{"formula": "GaCdCsCl6", "sg": "#149", "case": "constrained to the CsPbGaCl6 lattice", "xc": "MS-B86bl", "computed band gap [eV]": 3.40}
{"formula": "InGa3PSb3", "sg": "P3m1", "case": "-3% uniaxial strain along [1-100], other dimensions held", "xc": "PET-OMAD-S (machine-learned potential)", "lowest optical phonon at the zone centre (negative if imaginary) [cm⁻¹]": 26.40}
{"formula": "CuIn4", "sg": "Pm-3m", "xc": "HSE06", "remark": "doubtful", "density of states within about 0.2 eV of the Fermi level [states/eV per atom]": 0.359}
{"formula": "SrSiO3", "sg": "#221", "expt.": "SrSiO3 (C2/c): volume = 14.87 Å³/atom (293 K, diffraction)", "xc": "PBEsol", "volume [Å³ per atom]": 9.7}
{"formula": "CdZnMg4S6", "sg": "#12", "xc": "MACE-MPA-0 (machine-learned potential)", "bulk modulus [GPa]": 70}
{"formula": "Si2CN4", "sg": "#41", "xc": "PBEsol", "volume [Å³ per atom]": 13.4}
{"formula": "rock-salt SnTe", "sg": "#225", "case": "under biaxial strain of +1% in the (111) plane", "expt.": "unstrained SnTe (rock salt, Fm-3m): band gap = 0.18 eV", "xc": "r2SCAN", "remark": "doubtful: so small a gap may close between the k-points", "computed band gap [eV]": 0.02}
{"formula": "CrMo2S2Se4", "sg": "#156", "case": "under biaxial strain of -3% in the (0001) plane", "xc": "LDA+U", "remark": "not the ground state; doubtful: the gap is so narrow that the bands may be crossed or inverted", "computed band gap [eV]": 0.13}
{"formula": "MgBa2Si", "sg": "#38", "case": "constrained to the Ba2AlSi lattice", "xc": "HSE06", "computed band gap [eV]": 0.00}
{"formula": "Ti3GeO8", "sg": "Pmmm", "xc": "r2SCAN", "remark": "without LO-TO splitting", "top optical phonon [cm⁻¹]": 829}
{"formula": "SnCd2Cs2Te4", "sg": "#12", "xc": "PET-MAD-S 1.6 (machine-learned potential)", "remark": "without LO-TO splitting", "top optical phonon [cm⁻¹]": 159}
{"formula": "GeSi10C", "sg": "P3m1", "case": "+1.5% biaxial strain in the (11-20) plane", "xc": "PBEsol", "energy relative to the unstrained cell [meV/atom]": 5.090, "mean in-plane stress, positive in tension [GPa]": 2.974}
{"formula": "CsKFeGeTe4", "sg": "I222", "xc": "PBEsol", "shear modulus (Hill average) [GPa]": 8.69, "Young's modulus (Hill average) [GPa]": 22.62, "highest zone-centre vibration of the computed cell [cm⁻¹]": 244.2, "largest spin moment on one atom [μB]": 3.240, "energy of mixing from K2FeGeTe4 and Cs2FeGeTe4 in the I-42m structure [meV/atom]": 10.28, "Poisson's ratio (Hill average)": 0.301}
{"formula": "Ga2Al2PAs3", "sg": "Fmm2", "case": "+1.5% biaxial strain in the (001) plane, other dimensions held", "xc": "r2SCAN", "lowest optical phonon at the zone centre (negative if imaginary) [cm⁻¹]": 99.85, "mean electronic relative permittivity": 9.574, "long-wavelength refractive index (mean over directions)": 3.094}
{"formula": "BaAl2S4", "sg": "Ama2", "xc": "PBEsol", "remark": "doubtful", "hole mass (harmonic mean over directions) [m_e]": 0.800}
{"formula": "Ge6SiO8", "sg": "#216", "xc": "optB86b-vdW+U", "remark": "doubtful", "hole mass (harmonic mean over directions) [m_e]": 4.151}